- CaF2 (Fm-3m), +2.25% shear strain between [110] and [001]: DD-r²SCANH computed minimum direct band gap 13.02 eV [experimental value: unstrained CaF2 (Fm-3m): smallest direct gap 12.1 eV (far-UV reflectance)]
- YVO4 (I41/amd): PBEsol computed minimum direct band gap 2.886 eV [experimental value: band gap 3.7 eV (phosphor host, Eu activated)]
- ZnN2F2 (C2/m), at 0.5 GPa: vdW-DF2 wavenumber of the lowest-lying optical phonon at the Brillouin zone centre (negative if imaginary) 59.83 cm⁻¹
- silver aluminum sulfide (P-4m2), at 1.5 GPa: r²SCAN+D3(BJ)-ATM (remark: without LO-TO splitting) top zone-centre optical mode 484 cm⁻¹
- SrO4Br2 (Ccce): BLYP+D3(BJ) wavenumber of the lowest-lying optical phonon at the Brillouin zone centre (negative if imaginary) 72.50 cm⁻¹
- Cd3ZnTe4 (Cm): HSE06 average volume per atom 34 Å³ per atom
- B2Al3As5 (I-4m2): DD-PBE0+SOC computed band gap 1.1 eV
- Bi3S3O2 (I4/mmm), +2.4% biaxial strain in the (001) plane: r²SCAN+D3(BJ) strain along the (001) plane normal -1.692 %